First-principles data

We ran r²SCAN on Ni$_4$ZrHf$_2$Ge$_2$Si$_2$ [Imm2, #44] and found that its bulk elastic modulus is 177 GPa.
We ran r2SCAN+D3(BJ) on a $\mathrm{V_{Se}}^{0}$ center (site 3 of 4) in Sn$_2$Hf$_3$S$_2$Se$_8$ [P$\bar{3}$m1, #164] (45-atom cell) and found that its average outward movement of the atoms coordinating the defect site is 0.336 Å and its largest host-atom relaxation distance is 0.360 Å.
When the (100) surface plane of titanium molybdenum vanadium oxide TiMoVO$_6$ [P4$_2$nm, #102] (9.4 Å film) is calculated with HSE, the calculated electronic band gap is 0.58 eV.
When a two-dimensional crystal of SiP [R3m, #160] (2 layers) is calculated with HSE06+D3 (remark: doubtful: two programs disagree under rVV10), the direction-averaged hole mass m$_h$ (harmonic mean) is 3.666 mₑ.
When SrPtAl6 [P4/mmm] is calculated with LDA (remark: doubtful), the electronic density of states near the Fermi level (within about 0.4 eV) is 0.280 states/eV per atom.
When LaYbH2O4 [Pm] is calculated with mBEEF, the mean atomic volume is 11.8 A^3/atom.
When a neutral N vacancy (site 6 of 6) in Sc3GaAl2N6 [Pm] (24-atom cell) is calculated with HSE, the calculated largest eigenvalue gap in the neighborhood of the Fermi level is 1.320 eV and the calculated energy separation between the highest filled and lowest empty states is 0.000 eV.
When a $\mathrm{Ir_{In}}$ center in indium gallium zinc oxide InGaZnO$_4$ [R3m, #160] (1 in 7) is calculated with HSE (remark: doubtful), the calculated largest eigenvalue gap in the neighborhood of the Fermi level is 1.679 eV. When undoped InGaZnO4 (R-3m) is measured, the band gap is 3.27 eV (powder, optical gap).